Formula & Space group & System & observed & Theory & Static dielectric constant \\
\hline
ScTlS$_2$ & No. 194 & +1% isotropic strain within the (10$\bar{1}$0) plane & - & DFT-r2SCAN & 31.1 \\
aluminum nitride & No. 216 & -2% isotropic strain within the (111) plane & AlN (F-43m): static permittivity = 8.07 (film, from the ellipsometric dielectric function) & DFT-PBE & 8.3 \\